Formula, Symmetry, System, Functional, Remark, Result, measured
PtSn4, Ccce, "(001) surface, 6.4 Å film", DFT-PBEsol, -, average DOS within approximately ±0.2 eV of the Fermi level 0.546 states/eV per atom, -
ZrSnSeS3, -, sheet, DFT-PBE, doubtful: it includes the strain energy of another functional's geometry, E_mix (reference: ZrSnSe4 and ZrSnS4 sheets of the same type) 7.518 meV per atom, -
zinc-blende scandium mononitride, -, "neutral missing N atom (VN), 32-atom cell, N-rich", DFT-r2SCAN, -, formation energy 4.74 eV, -
Hf3CN2, P-3m1, "(10-10) surface, 8.4 Å film", DFT-PBEsol, doubtful: it includes the strain energy of another functional's geometry, surface energy γ 3.04 J/m^2, -
HfGeSi2O8, Pmm2, "neutral missing O atom (VO) (site 4 of 8), 24-atom cell", HSE06@PBE, -, computed width of the largest electronic gap close to EF 3.261 eV; computed HOMO-LUMO energy gap ΔEHL 3.261 eV, -
AlNbCSi, R3m, "neutral missing Si atom (VSi), 28-atom cell", DFT-r2SCAN, -, average DOS within approximately ±0.4 eV of the Fermi level 0.312 states/eV per atom, -
elemental silicon, R-3m, "substitutional Ge (GeSi), under +1% of biaxial strain in the (111) plane, 1 in 32", DFT-PBEsol, -, length of lattice vector a 3.879 Å; lattice parameter c 9.392 Å; average bond length at the dopant site (4 nearest neighbors) 2.401 Å; change in average atomic volume 0.166 %, -
wolframite-type zinc tungsten oxide, -, "neutral interstitial F (F_{i}), 24-atom cell, from the pure elements", DFT-PBE, doubtful: it includes the strain energy of another functional's geometry, formation energy 1.13 eV, -
Hf3GeSi4O16, P1, -, MACE-MPA-0 (machine-learned potential), doubtful: the cell and its end members may not have kept one structure, ΔH_mix relative to HfSiO4 (P21) and GeSiO4 (P21) -14.07 meV per atom, -
GeSc2Te4 (100), I-4m2, 8.7 Å film, SCAN, -, E_vac − E_CBM 4.14 eV, -
Fe2CoNi (110), P4/mmm, 4.1 Å film, DFT (LDA), -, magnetic moment per atom 2.01 μB per atom, -
MgZnHgTe3 (100), Imm2, 4.5 Å film, DFT-PBE, -, E_vac − E_CBM 3.00 eV, -
MoAl5, P6322, -, EAM (force field), -, mean atomic volume 17.0 Å³ per atom, volume = 15.43 Å³/atom (diffraction)
Ca2InN, Cmcm, "N-site C (CN), 12.5% C", DFT-PBE, -, length of lattice vector a 3.538 Å; b lattice parameter 20.41 Å; lattice parameter c 5.026 Å; average bond length at the dopant site (6 nearest neighbors) 2.523 Å; change in average atomic volume 1.027 %, -
HfZrTaNb2N5, Imm2, -, DFT-r2SCAN, -, density ρ 10.52 g/cm³; average nearest-neighbor distance 2.202 Å; length of lattice vector a 3.142 Å; b lattice parameter 4.429 Å; lattice parameter c 16.03 Å; average distance from Zr to its 6 nearest neighbors 2.240 Å, -
orthorhombic nickel monosilicide (100), Pnma, 10.2 Å film, RPBE, -, average DOS within approximately ±0.2 eV of the Fermi level 0.432 states/eV per atom, -
ordered Ga0.5Al0.5P (100), Pmn21, 3.8 Å film, DFT-PBE, doubtful: it includes the strain energy of another functional's geometry, surface energy γ 0.66 J/m^2, -
Mg2Zn3O5, R-3m, -, PBE+D3(BJ), -, computed width of the largest electronic gap close to EF 2.126 eV; computed HOMO-LUMO energy gap ΔEHL 2.126 eV, "Zn0.6Mg0.4O (alloy, wurtzite, P63mc): optical gap = 4.35 eV (film, 298 K, approximate, excitonic absorption edge, barrier layers, optical transmittance)"
δ-AuSn, P63/mmc, "(10-10) surface, 15.0 Å film", DFT (LDA), -, workfunction 4.35 eV, -
nickel trialuminide (010), P21/m, 4.3 Å film, DFT-PBEsol, doubtful, average DOS within approximately ±0.2 eV of the Fermi level 0.543 states/eV per atom, -
ordered Ga0.5Al0.5N (010), Cm, 4.7 Å film, HSE06@PBE, -, computed band gap Eg 2.89 eV, -
GeCSi6O16, P-4, -, vdW-DF-cx, doubtful: it includes the strain energy of another functional's geometry, E_form -2.47 eV atom⁻¹, -
Hf2TiNb3N6, P3m1, -, DFT-PBE, -, average DOS within approximately ±0.4 eV of the Fermi level 0.325 states/eV per atom; Hill shear modulus 158.5 GPa; Young's modulus E in the Hill approximation 401.0 GPa; C11 537.8 GPa; C12 167.3 GPa; C13 142.3 GPa, -
rutile germanium oxide (100), -, 15.6 Å film, HSE06@PBE, -, computed smallest valence-to-conduction band gap at the same k-point 3.317 eV, "bulk GeO2 (rutile, P42/mnm): band gap = 4.6 eV (single crystal, spectroscopic ellipsometry)"